rev-vdW-DF2 run on AlB2P3 (Cmcm), pressure: 2 GPa finished: volume = 16.8 Å³ per atom
MACE-MPA-0+D3(BJ) (machine-learned potential) run on Ge2CO6 (C222) finished: lowest optical phonon at the zone centre (negative if imaginary) = -175.8 cm⁻¹
HSE06@PBE run on defect chalcopyrite ZnGa2Se4 finished: calculated smallest direct gap = 2.395 eV; vs observed: band gap = 2.2 eV (defect chalcopyrite, 298 K, approximate)
SevenNet-0+D3(BJ) (machine-learned potential) run on Cu2InGaO4 (P-3m1) finished: volume = 12.5 Å³ per atom
Tersoff (force field) run on BN, 2D slab, uniaxial Δa/a_0 = +2.4%, with a the shortest lattice vector finished: lowest optical phonon at the zone centre (negative if imaginary) = 886.1 cm⁻¹
r²SCAN run on erniggliite (Tl2As2SnS6), +1.2% equibiaxial strain in (0001) finished: volume = 26.3 Å³ per atom; vs observed: unstrained Tl2As2SnS6 (P-3): volume = 25.17 Å³/atom (diffraction)
PBE run on inverse perovskite Ti3InC finished: volume = 15.3 Å³ per atom
PBEsol run on one-dimensional long-period superstructure PdCu3 (P4/mmm), pressure: 4.5 GPa finished: lattice constant a = 3.639 Å, lattice constant c = 25.24 Å, density = 10.33 g/cm³, mean distance to the nearest neighbour = 2.560 Å, shortest distance from Cu to its first shell of neighbours = 2.557 Å, longest distance from Cu to its first shell of neighbours = 2.573 Å